DFT results

We ran PBEsol on ordered Mg₀.₇₅Cd₀.₂₅O (Pm3̄m) (under an applied pressure of 6 GPa) and found that its average volume per atom is 10.2 Å^3/atom.
We ran PBE on Tb₃Co₈Sn₄ (P6₃mc) and found that its average volume per atom is 17.1 Å^3/atom.
When rhombohedral germanium selenide (R3m) ((0001) in-plane biaxial strain of +2%) is calculated with PET-MAD-S 1.6 (machine-learned potential) (remark: doubtful: it relaxed to a cell whose proportions differ from the given one's by over 8%), the average volume per atom is 23.8 Å^3/atom. As measured, unstrained GeSe (Pnma) has a volume of 22.57 Å³/atom (diffraction).
When IrAgCdSn (P2₁) ((100) in-plane biaxial strain of +1.6%) is calculated with PBE, the average volume per atom is 19.6 Å^3/atom.
We ran SevenNet-0 (machine-learned potential) on Zr6NiTe2 (P-62m) and found that its average volume per atom is 21.4 Å^3/atom.
When HfSe2 (Fm-3m) is calculated with PET-OMat-S (machine-learned potential), the average volume per atom is 23.6 Å^3/atom.
When RbMnCrF₆ (Imma) is calculated with PBE+U, the average volume per atom is 16.9 Å^3/atom.
When Pb₆S₃SeTe₂ (C2/m) ((100) in-plane biaxial strain of -0.5%) is calculated with PBE, the average volume per atom is 30.0 Å^3/atom.
We ran PET-MAD-S 1.6+D3(BJ) (machine-learned potential) on ZnTlGaO₄ (R3m) ((101̄0) in-plane biaxial strain of +2.25%) and found that its average volume per atom is 12.3 Å^3/atom.
We ran PET-OMAD-S (machine-learned potential) on Cu₂CdSnTe₄ (I4̄2m) and found that its average volume per atom is 29.6 Å^3/atom.
We ran PBEsol on HfZrTiN₃ (I4mm) and found that its average volume per atom is 10.9 Å^3/atom.
When ordered ZrS₀.₅Se₁.₅ (C2) is calculated with PBEsol, the average volume per atom is 30.8 Å^3/atom.
When Ru₃Co₂NiAl₆ (Cmmm) is calculated with r2SCAN, the average volume per atom is 12.4 Å^3/atom.
We ran PET-MAD-S 1.6 (machine-learned potential) on TaMo (Cmmm) and found that its average volume per atom is 16.8 Å^3/atom.
When ordered AlP₀.₇₅As₀.₂₅ (R3m) is calculated with PBE+D3(BJ), the average volume per atom is 20.9 Å^3/atom.
When ordered Ga₀.₂Al₀.₈P (Imm2) is calculated with r2SCAN, the average volume per atom is 20.5 Å^3/atom.
When Zr3W3Al2C4 (P-3m1) is calculated with PET-OMat-S (machine-learned potential), the average volume per atom is 14.0 Å^3/atom.
We ran GFN1-xTB (tight binding) on PbSi3C2Ge2 (Cmm2) (at 5 GPa) and found that its average volume per atom is 16.6 Å^3/atom.
We ran MACE-MPA-0 (machine-learned potential) on B2 CoFe (Pm-3m) (at 7.5 GPa) and found that its average volume per atom is 11.3 Å^3/atom. Experiment gives CoFe (Pm-3m) at ambient pressure a volume of 11.66 Å³/atom (diffraction).
We ran rev-vdW-DF2 on β-SnSe (Cmcm) and found that its average volume per atom is 26.8 Å^3/atom. Measurements on SnSe (Fm-3m) find a volume of 27.27 Å³/atom (diffraction).
We ran PBE on Cs₂LiInCl₆ (Fm3̄m) and found that its average volume per atom is 28.7 Å^3/atom. When Cs2LiInCl6 (R-3m) is measured, the volume is 28.02 Å³/atom (diffraction).
When ordered AlP₀.₅As₀.₅ (R3m) is calculated with PBE, the average volume per atom is 22.2 Å^3/atom.
We ran PBEsol on CsCuBr3 (C2221) (-1% biaxial strain in the (010) plane) and found that its average volume per atom is 29.1 Å^3/atom. When unstrained CsCuBr3 (C2221) is measured, the volume is 30.98 Å³/atom (diffraction).
We ran PET-MAD-S 1.6 (machine-learned potential) on Na2H2SbCl (Pm) (at 4 GPa) and found that its average volume per atom is 17.8 Å^3/atom.
We ran PBEsol on ordered In₀.₅Al₀.₅P₀.₅As₀.₅ (P3m1) and found that its average volume per atom is 24.1 Å^3/atom.
When SrBiS₂F (P4/nmm) is calculated with PBEsol+D3(BJ), the average volume per atom is 21.9 Å^3/atom. In experiments on it, the volume is 22.98 Å³/atom (300 K, diffraction).
We ran PET-OMAD-S (machine-learned potential) on Ga2InBN4 (Pm) and found that its average volume per atom is 10.8 Å^3/atom.
When ordered Mg₀.₅Zn₀.₅Se (R3̄m) is calculated with PBE, the average volume per atom is 20.1 Å^3/atom.
We ran AM05 on titanium aluminide (P6̄m2) and found that its average volume per atom is 16.2 Å^3/atom.
We ran PET-MAD-S 1.6 (machine-learned potential) on Ir₂AgCuAl₁₂ (P3m1) (under an applied pressure of 15 GPa) and found that its average volume per atom is 14.3 Å^3/atom.
When HgAlO₂ (R3̄m) is calculated with PBE, the average volume per atom is 12.2 Å^3/atom.
We ran PBE on antifluorite sodium oxide and found that its average volume per atom is 14.7 Å^3/atom. When Na2O (Fm-3m) is measured, the volume is 14.25 Å³/atom (diffraction).